Simulation summary

## Bi-IV
GAM results
V/N: 34 Å³ per atom
experiment: Bi (R-3m): volume = 34.99 Å³/atom (4 K, diffraction)

## GaCu2ScO4 [P-3m1]
AM05 results
formation energy: -1.8 eV/atom